{"formula": "tetragonal LaSbS", "sg": "P4/nmm", "xc": "PET-MAD-S 1.6 (machine-learned potential)", "elastic-constant Debye temperature T_D [K]": 279.7}
{"formula": "trigonal CdHg2ZnS4", "sg": "P3m1", "xc": "r2SCAN", "elastic-constant Debye temperature T_D [K]": 197.9}
{"formula": "D022 ZrAl3", "xc": "PBEsol", "elastic-constant Debye temperature T_D [K]": 582.5}
{"formula": "cubic MnIrCoSn", "sg": "F-43m", "xc": "r2SCAN", "elastic-constant Debye temperature T_D [K]": 334.3}
{"formula": "orthorhombic ScHfAu4Si2", "sg": "Amm2", "xc": "PBEsol", "elastic-constant Debye temperature T_D [K]": 247.5}
{"formula": "rhombohedral NiAl", "sg": "R-3m", "xc": "r2SCAN", "elastic-constant Debye temperature T_D [K]": 500.4}
{"formula": "tetragonal Fe3GaAl2", "sg": "P4/mmm", "xc": "PBEsol", "elastic-constant Debye temperature T_D [K]": 565.3}
{"formula": "GaAl6P2As5", "sg": "Imm2", "xc": "PET-OMAD-S (machine-learned potential)", "elastic-constant Debye temperature T_D [K]": 384.3}
{"formula": "orthorhombic RuPd3Ni2Si3", "sg": "Amm2", "xc": "r2SCAN", "elastic-constant Debye temperature T_D [K]": 373.4}
{"formula": "Ti5Fe3", "sg": "Cmmm", "xc": "r2SCAN", "elastic-constant Debye temperature T_D [K]": 399.2}
{"formula": "orthorhombic NiAl2Cu3", "sg": "Pmmm", "xc": "PBEsol", "elastic-constant Debye temperature T_D [K]": 425.5}
{"formula": "monoclinic Sr2CdGeN", "sg": "P21/m", "case": "on the lattice of Sr2ZnGeN", "xc": "PBEsol", "elastic-constant Debye temperature T_D [K]": 254.4}
{"formula": "TaRh", "sg": "P4/mmm", "xc": "PBEsol", "elastic-constant Debye temperature T_D [K]": 332.0}
{"formula": "rhombohedral KScSSe", "sg": "R3m", "xc": "r2SCAN", "elastic-constant Debye temperature T_D [K]": 351.9}
{"formula": "Sc2OsCu", "sg": "P4/mmm", "xc": "HSE06", "elastic-constant Debye temperature T_D [K]": 333.9}
{"formula": "tetragonal HfAlGa2", "sg": "P4/mmm", "xc": "PBEsol", "elastic-constant Debye temperature T_D [K]": 292.8}
{"formula": "hexagonal La2Se2HF", "sg": "P-6m2", "xc": "PBEsol", "elastic-constant Debye temperature T_D [K]": 339.6}
{"formula": "SrLi2Y3S6", "sg": "C2/m", "xc": "r2SCAN", "elastic-constant Debye temperature T_D [K]": 380.1}
{"formula": "PdAuSn2", "sg": "P-3m1", "case": "at 2 GPa", "xc": "PBEsol", "elastic-constant Debye temperature T_D [K]": 201.0}
{"formula": "monoclinic TaNi2Mo8", "sg": "C2/m", "xc": "PBEsol", "elastic-constant Debye temperature T_D [K]": 372.2}
{"formula": "orthorhombic BaZnCdGa2", "sg": "Imm2", "case": "on the lattice of BaZnInGa2", "xc": "r2SCAN", "elastic-constant Debye temperature T_D [K]": 248.7}
{"formula": "monoclinic MgSiN2", "sg": "Cm", "case": "on the lattice of MgGeN2", "lab value": "unstrained MgSiN2 (Pna21): Debye temperature = 900 K (polycrystal, from elastic constants)", "xc": "r2SCAN", "elastic-constant Debye temperature T_D [K]": 850.9}
{"formula": "Cs2Rb2KCuSb2", "sg": "R-3m", "xc": "PBEsol", "elastic-constant Debye temperature T_D [K]": 115.9}
{"formula": "monoclinic Sr2CaCoS6", "sg": "P21/c", "case": "on the lattice of Sr2CaIrS6", "xc": "r2SCAN", "elastic-constant Debye temperature T_D [K]": 303.9}
{"formula": "MnRhCoGe", "sg": "F-43m", "xc": "PBEsol", "elastic-constant Debye temperature T_D [K]": 415.7}
{"formula": "tetragonal Rb2SrF2I2", "sg": "I4/mmm", "xc": "PBEsol+D3", "elastic-constant Debye temperature T_D [K]": 195.8}
{"formula": "TiSe2", "sg": "Pa-3", "lab value": "TiSe2 (hexagonal layered, charge density wave state, P-3m1): Debye temperature = 244 K (ceramic, calorimetric, low-temperature heat capacity fit)", "xc": "LDA", "elastic-constant Debye temperature T_D [K]": 302.4}
{"formula": "orthorhombic Al5PAs3Sb", "sg": "Imm2", "xc": "PET-OMAD-S (machine-learned potential)", "elastic-constant Debye temperature T_D [K]": 356.9}
{"formula": "monoclinic ScC2", "sg": "C2/c", "xc": "r2SCAN", "elastic-constant Debye temperature T_D [K]": 542.0}
{"formula": "monoclinic Rh4NiPtAl6", "sg": "C2/m", "xc": "HSE06", "elastic-constant Debye temperature T_D [K]": 469.2}
{"formula": "V2Mo5", "sg": "C2/m", "xc": "HSE06", "elastic-constant Debye temperature T_D [K]": 474.3}
{"formula": "trigonal LaBiCu2O4", "sg": "P-3m1", "xc": "r2SCAN", "elastic-constant Debye temperature T_D [K]": 247.1}